DFT results

[PET-OMat-S (machine-learned potential)] Co3NiCu3Ag [P-6m2, No. 187]: average volume per atom = 12.1 Å³/atom
[PBE] B2 MnNi (remark: not the ground state): average volume per atom = 12.2 Å³/atom [measured: volume = 13.23 Å³/atom (diffraction)]
[LDA] SiGe5P8 [Pm]: average volume per atom = 21.6 Å³/atom
[PBEsol] ordered PtRuGe0.5Si1.5 [Pm, No. 6], +1.5% equibiaxial strain in (001): average volume per atom = 14.7 Å³/atom
[GFN1-xTB (tight binding)] Rh [Fm-3m], at 12 GPa: average volume per atom = 13.5 Å³/atom [measured: Rh (Fm-3m) at ambient pressure: volume = 13.75 Å³/atom (diffraction)]
[vdW-DF-cx] beta-GaSe [P63/mmc]: average volume per atom = 24.9 Å³/atom [measured: volume = 24.24 Å³/atom (diffraction)]
[LDA] Sr2H3I [P-3m1, No. 164], -1% uniaxial deformation along [1-100]: average volume per atom = 18.1 Å³/atom
[LDA] Co [Im-3m, No. 229]: average volume per atom = 10.2 Å³/atom [measured: Co (Fm-3m): volume = 11.13 Å³/atom (diffraction)]